Simulation summary

We ran GGA-PBEsol on L12 TiPt₃ (-2% [111] uniaxial strain) and found that its volume is 15 Å³/atom. In the lab, unstrained TiPt3 (Pm-3m) shows a volume of 14.80 Å³/atom (diffraction).